First-principles data

Co2Sn3Pb (Fmm2, No. 42), pressure: 8 GPa by PET-OMat-S (machine-learned potential) -> volume 18 Å³/atom
YSH (P6_3/mmc, No. 194), -2% (11-20) biaxial strain by r2SCAN -> volume 15 Å³/atom
Cd3Cu3S2Se4 (P-3m1, No. 164) by PET-OMat-S (machine-learned potential) -> volume 19 Å³/atom
CoPS (Pmn2_1, No. 31), uniaxially strained by -2% along [100] by HSE06 -> volume 13 Å³/atom
Hf2GeN (P63/mmc), +2.4% biaxial strain in the (0001) plane by SevenNet-l3i5 (machine-learned potential) -> volume 15 Å³/atom
Cu2O (Pn-3m, No. 224), +3% (110) biaxial strain by rigid-ion Morse (force field) -> volume 13 Å³/atom; vs measured: unstrained Cu2O (Pn-3m): volume 12.96 Å³/atom (diffraction)
Ni5SbTe2 (I4/mmm, No. 139) by r2SCAN+rVV10 -> volume 17 Å³/atom
Cd2MgBeS2Se2 (Pm, No. 6) by PBEsol -> volume 23 Å³/atom
ZnGeAsSb (Cc, No. 9) by HSE06 -> volume 26 Å³/atom
Hf2MoIn (P4/mmm, No. 123), pressure: 2 GPa by PBEsol -> volume 19 Å³/atom
MgHgZnSe3 (P3m1, No. 156), -1% (11-20) biaxial strain by LDA -> volume 25 Å³/atom
NbCu2 (I4/mmm, No. 139) by HSE06 -> volume 14 Å³/atom
Cs2SnBrCl3I2 (Fmm2, No. 42) by LDA -> volume 33 Å³/atom
CaHg (Cmcm, No. 63) by PBEsol -> volume 27 Å³/atom
AlP2 (P6/mmm, No. 191) by PET-OMat-S (machine-learned potential) -> volume 16 Å³/atom
CaCdOS (P6_3mc, No. 186) by r2SCAN+D4 -> volume 19 Å³/atom
Rh2B3 (P6_3/mmc, No. 194) by PBEsol -> volume 10 Å³/atom
MgSbTe2Br (C2/m, No. 12) by PET-OMat-S (machine-learned potential) -> volume 33 Å³/atom
NaAgS (F-43m, No. 216) by rSCAN -> volume 21 Å³/atom
MgGaAlSeS2Te (P1) by vdW-DF3-opt2 -> volume 25 Å³/atom
Ga2Al3P5 (R3m), at 4 GPa by PBEsol -> volume 19 Å³/atom
V6AlGe (Amm2, No. 38) by PET-OMat-S (machine-learned potential) -> volume 14 Å³/atom
ordered Ba0.5Ca0.5GeO3 (Fm-3m, No. 225) by PBEsol -> volume 11 Å³/atom
AgCNS (R3m, No. 160), uniaxially strained by +1% along [1-100] by PBEsol -> volume 22 Å³/atom; vs measured: unstrained AgCNS (C2/c): volume 17.71 Å³/atom (diffraction)